Computed values

Crystal & Symmetry & Case & Method & Remark & Result & lab value \\
\hline
SnSi$_2$ & #156 & (11-20) surface plane, slab thickness 6.2 Å, H-passivated & PW91 & - & calculated E$_{gap}$ 1.48 eV & - \\
ZnMg$_4$CdO$_6$ & #1 & - & PBEsol & - & Mg–neighbour distance averaged over the 4 closest atoms 1.978 Å & - \\
YAl2 & Fd-3m & Pb substituting for Al, 1 in 16 & PBEsol & - & density of states within about 0.4 eV of the Fermi energy 0.469 states/eV per atom & - \\
Ge$_2$AsP & #8 & free-standing 2D crystal, 1-layer slab & LDA & doubtful & valence band maximum below the vacuum level 5.49 eV & - \\
C15 Cr$_2$Ta & - & titanium-for-tantalum substitution, dopant: Ti, 25% & PBE & - & lattice parameter along the a axis 6.909 Å; mean dopant-site bond length (CN = 16) 2.889 Å; change in cell volume per atom -0.868 % & - \\
Li$_4$SrCTe & #160 & (11-20) surface plane, slab thickness = 10.6 Å & HSE06 & doubtful: the cells may differ in a second way, such as a distortion that only some of them made, so their differences needn't come from the stated change & calculated E$_{gap}$ 0.48 eV & - \\
Hf$_3$ZrO$_8$ & #10 & neutral zirconium-on-hafnium antisite defect (site 1 of 2), 24-atom supercell & mBJ & - & calculated maximum gap around the Fermi energy 4.811 eV; calculated E$_{gap}$ (HOMO-LUMO) 4.811 eV & - \\
rutile-type nickel fluoride & - & neutral native fluorine interstitial, 24-atom supercell & PBEsol+U & - & total magnetic moment per cell 1 μB; largest local magnetic moment (spin contribution) 2.073 μB & - \\
TaS2 & R-3m & sheet, 1 layer & r²SCAN+rVV10 & - & work function φ 5.14 eV & TaS2 (P63/mmc): work function = 5.6 eV \\
WSeTe & - & neutral Te vacancy in a sheet, 36-atom cell & HSE06 & doubtful & valence band maximum below the vacuum level 5.29 eV & - \\
Nb2S5 & Pmmn & (010) surface, 7.5 Å film & PBE & - & work function φ 5.45 eV & - \\
ZnSiS$_3$ & #160 & free-standing 2D crystal, thickness of 3 layers & optB88-vdW & - & density of states within about 0.2 eV of the Fermi energy 0.255 states/eV per atom & - \\
yellow thallium iodide & - & selenium-for-iodine substitution, substituted fraction x = 1/12 & r²SCAN+rVV10 & - & lattice parameter along the a axis 4.448 Å; length of lattice vector b 12.89 Å; c lattice constant 5.188 Å; mean dopant-site bond length (CN = 7) 3.268 Å; change in cell volume per atom -2.658 % & - \\
PdTiGe & #189 & (10-10) surface plane, slab thickness = 3.8 Å & PET-MAD-S 1.6 (machine-learned potential) & - & surface energy γ 1.82 J/m² & - \\
Hf5ZrSi2O16 & I-4m2 & - & r2SCAN & - & mean atomic volume 10.3 Å^3/atom & - \\
Sn5Si3Ge2 & R3m & - & AM05+SOC & doubtful: it includes the strain energy of another functional's geometry & enthalpy of mixing ΔH$_{mix}$ from the R3m end members SnGe and SnSi 10.29 meV per atom & - \\
Pb$_2$SnSi$_3$Ge$_6$ & #8 & - & LDA & - & enthalpy of formation 0.14 eV atom⁻¹ & - \\
SnCuAg$_2$ & #11 & (010) surface plane, slab thickness = 4.5 Å & r2SCAN & - & calculated E$_{gap}$ 0.00 eV & - \\
cubic strontium stannate & #221 & - & PBE & - & mean atomic volume 13.8 Å^3/atom & SrSnO3 (Pnma): volume = 13.07 Å³/atom (diffraction) \\
GeSi$_5$ & #44 & - & PBE & - & calculated E$_{gap}$ 0.59 eV & - \\
MoAsI & #186 & neutral iodine-on-molybdenum antisite defect, relative to the pure elements, supercell of 24 atoms & rev-vdW-DF2 & - & E$_{form}$ 2.14 eV & - \\
ZrHf$_2$C$_3$ & #164 & (10-10) surface plane, slab thickness = 11.3 Å & optB88-vdW & doubtful: it includes the strain energy of another functional's geometry & surface energy γ 4.27 J/m² & - \\
B$_2$NP & #160 & (11-20) surface plane, slab thickness = 7.2 Å & HSE06 & - & calculated smallest direct gap 1.891 eV & - \\
In4GaAs5 & Imm2 & (100) surface, 4.3 Å film & PBEsol & - & calculated E$_{gap}$ 1.54 eV & In0.8Ga0.2As (alloy, zinc blende, F-43m): band gap = 0.56 eV (film, 77 K, photoluminescence) \\
InPt$_2$As & #31 & (100) surface plane, slab thickness = 5.6 Å & MACE-MPA-0 (machine-learned potential) & - & surface energy γ 0.94 J/m² & - \\
ScZnAlO4 & R3m & Mg substituting for Sc, 1 in 4 & LDA & - & lattice parameter along the a axis 3.167 Å; c lattice constant 25.15 Å; mean dopant-site bond length (CN = 6) 2.101 Å; change in cell volume per atom -0.890 % & - \\
Ni$_2$PtFe$_3$ & #65 & - & LDA & - & net magnetic moment μ 1.62 Bohr magnetons per atom & - \\
lithium bismuthide & #194 & (0001) surface plane, slab thickness = 8.5 Å & PET-MAD-S 1.6 (machine-learned potential) & - & surface energy γ 0.39 J/m² & - \\
SnPbCr2O8 & Immm & - & PBEsol & - & enthalpy of formation -1.56 eV atom⁻¹ & - \\
Sc2MnS3 & Immm & - & PBEsol & not the ground state & mean atomic volume 16.8 Å^3/atom & - \\
MnMgS$_2$ & #8 & (010) surface plane, slab thickness = 7.3 Å & SCAN & not the ground state & valence band maximum below the vacuum level 5.52 eV & - \\
sodium plumbite & #19 & - & PBE & doubtful: it includes the strain energy of another functional's geometry & enthalpy of formation -1.27 eV atom⁻¹ & - \\